Computed values

tetragonal KLaMnO4 (P4/nmm, No. 129) by DFT (r2SCAN) => maximum spin magnetic moment on a single atom 2.750 μB
monoclinic TiNbO4 (P2_1/c, No. 14) by WC => maximum spin magnetic moment on a single atom 0.216 μB
orthorhombic RuFeCS (Pmn2_1, No. 31) by hybrid DFT (HSE06) => maximum spin magnetic moment on a single atom 2.600 μB
Li2FeP2Se6 (P312) by DFT (PBE) => maximum spin magnetic moment on a single atom 3.168 μB
rhombohedral MnCl3 (manganese trichloride) (R-3, No. 148) by rev-vdW-DF2 => maximum spin magnetic moment on a single atom 3.671 μB
monoclinic Mn2PdAg3O6 (C2/m, No. 12) by PBE+U => maximum spin magnetic moment on a single atom 3.900 μB
CoCdCr4O8 (F-43m) by DFT (PBEsol) (remark: not the ground state) => maximum spin magnetic moment on a single atom 2.859 μB
rhombohedral LaBi2FeO6 (R3, No. 146), at 10 GPa by PBE0 => maximum spin magnetic moment on a single atom 4.176 μB
RbGdCdSe3 (Cmcm) by PBE+U => maximum spin magnetic moment on a single atom 6.870 μB
tetragonal Cs3CoBr5 (I4/mcm, No. 140) by rSCAN => maximum spin magnetic moment on a single atom 2.460 μB
hexagonal MnS (manganese monosulfide) (P6_3/mmc, No. 194), -2.4% uniaxial strain along [11-20] by DFT (PBE) => maximum spin magnetic moment on a single atom 3.760 μB [experimental value: unstrained MnS (α, Fm-3m): ordered moment 5 μB (for Mn, low temperature, neutron diffraction)]
AgCrSe2 (R3m) by PBE0 => maximum spin magnetic moment on a single atom 3.019 μB [experimental value: ordered moment 2.7 μB (for Cr, neutron diffraction)]
hexagonal GdNi4B (P6/mmm, No. 191) by PBE+U => maximum spin magnetic moment on a single atom 6.910 μB
monoclinic CaTiCl5 (C2/c, No. 15) by DFT-LDA => maximum spin magnetic moment on a single atom 1.045 μB
trigonal CoPO4 (cobalt(III) phosphate) (P3_121, No. 152) by DFT (r2SCAN) => maximum spin magnetic moment on a single atom 2.869 μB [experimental value: CoPO4 (Pnma): ordered moment 3.1 μB (for Co, neutron powder diffraction)]
triclinic Mg8CoNiO10 (P1, No. 1) by DFT (r2SCAN) => maximum spin magnetic moment on a single atom 2.640 μB
Mo4AlS8 (F-43m), at 1.5 GPa by AM05 (remark: doubtful: the smearing may have much effect on the result) => maximum spin magnetic moment on a single atom 0.019 μB
orthorhombic VTi3O8 (C222, No. 21), on the lattice of NbTi3O8 by DFT (PBE) => maximum spin magnetic moment on a single atom 0.754 μB
hexagonal V2WMoTe8 (P-6m2, No. 187) by hybrid DFT (HSE06) => maximum spin magnetic moment on a single atom 1.444 μB
hexagonal Lu3V3C5 (P6_3/mmc, No. 194) by DFT (PBE) => maximum spin magnetic moment on a single atom 0.010 μB
orthorhombic LiVSeO4 (Pnma, No. 62) by DFT (r2SCAN) => maximum spin magnetic moment on a single atom 1.910 μB
tetragonal LaCrBC (P4_1, No. 76) by DFT (PBE) => maximum spin magnetic moment on a single atom 2.100 μB
FePtGe2 (P21) by HSE03 => maximum spin magnetic moment on a single atom 2.765 μB
rutile MnF2 (P42/mnm) by DFT (PBEsol) => maximum spin magnetic moment on a single atom 4.517 μB [experimental value: ordered moment 5.04 μB (for Mn, the spin part alone, by magnetic x-ray diffraction)]
LaNdFeO4 (I4mm) by DFT (r2SCAN) => maximum spin magnetic moment on a single atom 3.378 μB
orthorhombic ScAg2NiF7 (Imma, No. 74) by DFT (r2SCAN) => maximum spin magnetic moment on a single atom 1.760 μB
monoclinic Ag2FeGeO4 (Pc, No. 7) by DFT (r2SCAN) => maximum spin magnetic moment on a single atom 3.720 μB
hexagonal Mg4FeGaO7 (P6_3/mmc, No. 194) by PBE+U => maximum spin magnetic moment on a single atom 4.330 μB
orthorhombic CsCoNO4 (Pna2_1, No. 33) by DFT (r2SCAN) => maximum spin magnetic moment on a single atom 2.610 μB
α-BFO, +3% biaxial strain in the (0001) plane, other dimensions held by MS2 => maximum spin magnetic moment on a single atom 2.051 μB [experimental value: unstrained BiFeO3 (perovskite, R3c): ordered moment 3.7 μB (for Fe, neutron diffraction)]
SrNi2O3 (Pmmn) by PBE+U => maximum spin magnetic moment on a single atom 1.770 μB
tetragonal La2MnAlO6 (P4/mmm, No. 123), at 12 GPa by DFT (PBE) (remark: doubtful) => maximum spin magnetic moment on a single atom 2.755 μB